Simulation summary

G₀W₀@r2SCAN predicts that Ba5SrO2(CO4)2 in C2 has a least direct gap by G0W0 from r2SCAN of 6.12 eV and an excess of the least direct gap over the band gap by G0W0 from r2SCAN of 0.00 eV.
G₀W₀@r2SCAN predicts that TiNa2O3 in No. 15 has a least direct gap by G0W0 from r2SCAN of 5.66 eV and an excess of the least direct gap over the band gap by G0W0 from r2SCAN of 0.06 eV.
G₀W₀@r2SCAN predicts that ScKCs2Br6 in No. 87 has a least direct gap by G0W0 from r2SCAN of 6.48 eV and an excess of the least direct gap over the band gap by G0W0 from r2SCAN of 0.00 eV.
G₀W₀@r2SCAN gives KCl3 in P2/m (start: r²SCAN) a least direct gap by G0W0 from r2SCAN of 4.46 eV and an excess of the least direct gap over the band gap by G0W0 from r2SCAN of 0.07 eV.
G₀W₀@r2SCAN predicts that SnLa2S5 in No. 55 has a least direct gap by G0W0 from r2SCAN of 0.84 eV and an excess of the least direct gap over the band gap by G0W0 from r2SCAN of 0.15 eV.
G₀W₀@r2SCAN gives SrHfO3 in R-3c (start: r²SCAN) a least direct gap by G0W0 from r2SCAN of 6.47 eV and an excess of the least direct gap over the band gap by G0W0 from r2SCAN of 0.05 eV. In the lab, SrHfO3 (Pnma) shows a band gap of 6.1 eV (film, spectroscopic ellipsometry).
G₀W₀@r2SCAN gives BaHf2O5 in Cmmm a least direct gap by G0W0 from r2SCAN of 5.61 eV and an excess of the least direct gap over the band gap by G0W0 from r2SCAN of 0.28 eV.
G₀W₀@r2SCAN gives LiBO2 in Pna21 (start: r²SCAN) a least direct gap by G0W0 from r2SCAN of 11.99 eV and an excess of the least direct gap over the band gap by G0W0 from r2SCAN of 0.40 eV. Experimentally, LiBO2 (P21/c) has an optical gap of 7.56 eV (vacuum-UV transmission cutoff).
G₀W₀@r2SCAN gives VLi3S4 in No. 215 (start: r²SCAN) a least direct gap by G0W0 from r2SCAN of 4.36 eV and an excess of the least direct gap over the band gap by G0W0 from r2SCAN of 0.27 eV.
G₀W₀@r2SCAN gives BiTeI in No. 156 (start: r²SCAN) a least direct gap by G0W0 from r2SCAN of 1.89 eV and an excess of the least direct gap over the band gap by G0W0 from r2SCAN of 0.04 eV. Experimentally, BiTeI (P-3m1) has a band gap of 0.38 eV.
G₀W₀@r2SCAN gives Ca2RhNbO6 in P21/m (start: r²SCAN) a least direct gap by G0W0 from r2SCAN of 1.71 eV and an excess of the least direct gap over the band gap by G0W0 from r2SCAN of 0.02 eV.
G₀W₀@r2SCAN gives BeRbPO4 in No. 33 a least direct gap by G0W0 from r2SCAN of 8.72 eV and an excess of the least direct gap over the band gap by G0W0 from r2SCAN of 0.00 eV.
G₀W₀@r2SCAN predicts that CsCl-type NaF has a least direct gap by G0W0 from r2SCAN of 11.95 eV and an excess of the least direct gap over the band gap by G0W0 from r2SCAN of 0.37 eV. Measurements on NaF (Fm-3m) find a band gap of 11.5 eV (approximate).
G₀W₀@r2SCAN predicts that ordered Ge0.5Si0.5H in No. 198 (start: r²SCAN) has a least direct gap by G0W0 from r2SCAN of 4.21 eV and an excess of the least direct gap over the band gap by G0W0 from r2SCAN of 0.06 eV.
G₀W₀@r2SCAN predicts that SrRbF3 in No. 148 has a least direct gap by G0W0 from r2SCAN of 10.12 eV and an excess of the least direct gap over the band gap by G0W0 from r2SCAN of 0.03 eV.
G₀W₀@r2SCAN predicts that TiK2P2 in No. 72 (start: r²SCAN) has a least direct gap by G0W0 from r2SCAN of 1.50 eV and an excess of the least direct gap over the band gap by G0W0 from r2SCAN of 0.00 eV.
G₀W₀@r2SCAN gives CsGeBr2Cl in No. 8 (start: r²SCAN) a least direct gap by G0W0 from r2SCAN of 2.47 eV and an excess of the least direct gap over the band gap by G0W0 from r2SCAN of 0.00 eV.
G₀W₀@r2SCAN gives cubic perovskite NbAgO3 a least direct gap by G0W0 from r2SCAN of 3.16 eV and an excess of the least direct gap over the band gap by G0W0 from r2SCAN of 0.43 eV. In the lab, NbAgO3 (Pbcm) shows a band gap of 2.8 eV (polycrystal, UV-vis absorption).
G₀W₀@r2SCAN predicts that AlBaBO4 in No. 173 (start: r²SCAN) has a least direct gap by G0W0 from r2SCAN of 7.35 eV and an excess of the least direct gap over the band gap by G0W0 from r2SCAN of 0.12 eV.
G₀W₀@r2SCAN predicts that GaLi5O4 in No. 59 (start: r²SCAN) has a least direct gap by G0W0 from r2SCAN of 7.06 eV and an excess of the least direct gap over the band gap by G0W0 from r2SCAN of 0.00 eV.
G₀W₀@r2SCAN predicts that VNa3O4 in No. 31 (start: r²SCAN) has a least direct gap by G0W0 from r2SCAN of 7.09 eV and an excess of the least direct gap over the band gap by G0W0 from r2SCAN of 0.05 eV.
G₀W₀@r2SCAN gives VNa2KO4 in No. 31 (start: r²SCAN) a least direct gap by G0W0 from r2SCAN of 7.03 eV and an excess of the least direct gap over the band gap by G0W0 from r2SCAN of 0.11 eV.
G₀W₀@r2SCAN predicts that Li5NS in No. 123 (start: r²SCAN) has a least direct gap by G0W0 from r2SCAN of 4.28 eV and an excess of the least direct gap over the band gap by G0W0 from r2SCAN of 1.11 eV.
G₀W₀@r2SCAN gives Sr2SiO6C in No. 4 (start: r²SCAN) a least direct gap by G0W0 from r2SCAN of 8.17 eV and an excess of the least direct gap over the band gap by G0W0 from r2SCAN of 0.14 eV.